First-principles data

Task: estimate the r2SCAN+U result for CeVO3 (P21/c).
Answer: heat of formation -3.25 eV atom⁻¹

Q: What does DFT-r2SCAN give for GaAl2N3 (Cc, #9)?
A: The heat of formation is -1.29 eV atom⁻¹.

Q: What does DFT-r2SCAN give for CuAlCr4Se8 (F-43m, #216)?
A: The heat of formation is -0.84 eV atom⁻¹.

Q: What does r2SCAN+rVV10 give for Bi2Se2S (R3m, #160)?
A: The heat of formation is -0.42 eV atom⁻¹.

Task: estimate the r2SCAN+rVV10 result for Ca2Bi2Se5 (P-3m1, #164).
Answer: heat of formation -1.27 eV atom⁻¹

Q: What does r2SCAN+U give for La3TiO6 (Cmc2_1, #36)?
A: The heat of formation is -3.60 eV atom⁻¹.

Q: What does DFT-r2SCAN give for Lu5Ru2O12 (C2/m, #12)?
A: The heat of formation is -2.96 eV atom⁻¹.

Task: estimate the DFT-r2SCAN result for SrAlTaO5 (C2/c, #15).
Answer: heat of formation -3.32 eV atom⁻¹

Task: estimate the DFT-r2SCAN result for Sc8N5 (R-3m, #166).
Answer: heat of formation -1.67 eV atom⁻¹

Q: What does DFT-r2SCAN give for cubic potassium tantalate?
A: The heat of formation is -2.93 eV atom⁻¹.
In the lab, it shows a formation enthalpy of -1408 kJ/mol (perovskite, powder, calorimetry).

Q: What does DFT-r2SCAN give for KNa2CuO2 (I4mm, #107)?
A: The heat of formation is -1.23 eV atom⁻¹.

Q: What does DFT-r2SCAN give for lithium zirconium nitride (Li2ZrN2) (P-3m1, #164)?
A: The heat of formation is -1.31 eV atom⁻¹.